Task: estimate the PBEsol result for GaAgO2 [R3m].
Answer: V/N 11.6 A^3/atom
Experimentally, GaAgO2 (Pna21) has a volume of 13.59 Å³/atom (293 K, diffraction).

Q: What does PBEsol give for InScO3 [R3c]?
A: The V/N is 12.1 A^3/atom.